Computed values

[PBEsol] ordered In0.5Ga0.5Se [Pmn21] (remark: without LO-TO splitting): ω_max(Γ) = 259 cm⁻¹
[r2SCAN+D3(BJ)] Hf2TaSe4Te2 [P3m1], +0.5% uniaxial strain along [1-100] (remark: without LO-TO splitting): ω_max(Γ) = 232 cm⁻¹
[HSE06] potassium beryllium antimonide KBeSb [P63/mmc] (remark: without LO-TO splitting): ω_max(Γ) = 510 cm⁻¹
[r2SCAN] MgCd2Zn2O5 [Imm2] (remark: without LO-TO splitting): ω_max(Γ) = 582 cm⁻¹
[SevenNet-l3i5 (machine-learned potential)] tin germanide SnGe5 [P3m1], at 4.5 GPa (remark: without LO-TO splitting): ω_max(Γ) = 259 cm⁻¹
[PBEsol] gadolinia (Gd2O3) [C2/m], on the lattice of In2O3 (remark: without LO-TO splitting): ω_max(Γ) = 696 cm⁻¹; vs experiment: unstrained Gd2O3 (Ia-3): highest zone-centre phonon 569 cm⁻¹ (powder, Raman)
[r2SCAN] indium hafnium fluoride InHfF5 [Imm2], on the lattice of InTiF5 (remark: without LO-TO splitting): ω_max(Γ) = 699 cm⁻¹
[PBEsol] ZrPd2Ga intermetallic [Fm-3m] (remark: without LO-TO splitting): ω_max(Γ) = 183 cm⁻¹
[PET-OMat-S (machine-learned potential)] TiIr2Ga [Fm-3m] (remark: without LO-TO splitting): ω_max(Γ) = 215 cm⁻¹
[r2SCAN] Cu2Co2PtNi intermetallic [P4/mmm], +0.5% biaxial strain in the (001) plane (remark: without LO-TO splitting): ω_max(Γ) = 273 cm⁻¹
[MACE-MPA-0+D3(BJ) (machine-learned potential)] AlSbSe3 [C2/m], on the lattice of AlAsSe3 (remark: without LO-TO splitting): ω_max(Γ) = 342 cm⁻¹
[PBEsol] Zn3BeSSe3 [P3m1] (remark: without LO-TO splitting): ω_max(Γ) = 517 cm⁻¹
[LDA] indium gallium selenide InGaSe3 [P21/m] (remark: without LO-TO splitting): ω_max(Γ) = 273 cm⁻¹
[optPBE-vdW] ordered ZnSi0.5Ge0.5Se3 [R3] (remark: without LO-TO splitting): ω_max(Γ) = 330 cm⁻¹
[PET-OMAD-S (machine-learned potential)] silver antimonate (AgSbO3) [C2/m] (remark: without LO-TO splitting): ω_max(Γ) = 620 cm⁻¹
[r2SCAN] Co2SnGe2 [P-3m1] (remark: without LO-TO splitting): ω_max(Γ) = 318 cm⁻¹
[HSE06] cadmium lead fluoride CdPbF6 [R-3], -1.5% biaxial strain in the (0001) plane (remark: doubtful: it relaxed to a cell whose proportions differ from the given one's by over 8%; without LO-TO splitting): ω_max(Γ) = 570 cm⁻¹
[MACE-MPA-0 (machine-learned potential)] Ag2P2O7 [C2/m] (remark: doubtful: the result may have an error that comes from the set-up or the analysis; without LO-TO splitting): ω_max(Γ) = 987 cm⁻¹
[PBEsol] TlCa2IO6 [R3] (remark: without LO-TO splitting): ω_max(Γ) = 660 cm⁻¹
[r2SCAN] Rb2PdAsP [P21/m], +1.2% biaxial strain in the (001) plane (remark: without LO-TO splitting): ω_max(Γ) = 405 cm⁻¹
[optPBE-vdW] ordered Sn0.25Ge0.625Si0.125 [P3m1], +3% uniaxial strain along [0001] (remark: without LO-TO splitting): ω_max(Γ) = 328 cm⁻¹
[r2SCAN] YZnSn2 intermetallic [P4/nmm], -1% biaxial strain in the (001) plane (remark: without LO-TO splitting): ω_max(Γ) = 186 cm⁻¹
[N12] L12 Zn3Nb (remark: without LO-TO splitting): ω_max(Γ) = 231 cm⁻¹
[r2SCAN] sodium lithium bismuth bromide NaLi2BiBr6 [R-3], +2.25% biaxial strain in the (0001) plane (remark: without LO-TO splitting): ω_max(Γ) = 236 cm⁻¹
[HSE06] anti-CdI2-type Ti2O [P-3m1] (remark: without LO-TO splitting): ω_max(Γ) = 505 cm⁻¹
[PET-MAD-S 1.6 (machine-learned potential)] ordered Rb2S0.5Se0.5 [P4/mmm] (remark: without LO-TO splitting): ω_max(Γ) = 161 cm⁻¹
[SOGGA11] scandium zinc oxide Sc2ZnO4 [R3m] (remark: without LO-TO splitting): ω_max(Γ) = 604 cm⁻¹
[PET-OMat-S (machine-learned potential)] zinc gallate (ZnGa2O4) [Imma] (remark: without LO-TO splitting): ω_max(Γ) = 663 cm⁻¹; vs experiment: ZnGa2O4 (Fd-3m): highest zone-centre phonon 714 cm⁻¹ (Raman)
[PET-MAD-S 1.6 (machine-learned potential)] ScAsO3 [R3m] (remark: without LO-TO splitting): ω_max(Γ) = 736 cm⁻¹
[PBEsol] Rh2O3(II)-type aluminum oxide (remark: without LO-TO splitting): ω_max(Γ) = 786 cm⁻¹; vs experiment: Al2O3 (corundum, R-3c): highest zone-centre phonon 751 cm⁻¹ (ceramic, Raman backscattering)
[PBEsol] ordered HfSiSe0.5S0.5 [P4mm], on the lattice of Hf2Ge2SeS (remark: without LO-TO splitting): ω_max(Γ) = 326 cm⁻¹
[MACE-MPA-0 (machine-learned potential)] Ta4Mo intermetallic [R-3m] (remark: without LO-TO splitting): ω_max(Γ) = 177 cm⁻¹